Simulation summary

compound	symmetry	experiment	functional	result
CaTi2O4-type Cr2MgO4	-	Cr2MgO4 (Fd-3m): band gap = 3.47 eV (nanostructure, UV-vis absorbance)	r²SCAN+U	theoretical band gap Eg 2.49 eV
orthorhombic IOTi	Pmmn	-	r²SCAN+rVV10	crystal density 4.94 g/cm^3; energy relative to competing phases 83 meV per atom; atomization energy per atom 5.22 eV per atom; density of states at the Fermi level 0.38 per eV per atom
cubic Co6CuFe	Fm-3m	-	DFT (r2SCAN)	crystal density 8.89 g/cm^3; energy relative to competing phases 120 meV per atom; atomization energy per atom 4.55 eV per atom; density of states at the Fermi level 0.77 per eV per atom
orthorhombic F6Fe2Pb	Fddd	-	PBE+U	site magnetic moment (max.) 3.46 μ_B; μ0M 0.00 T; energy by which FM order is favored over the best competing order -1 meV per magnetic atom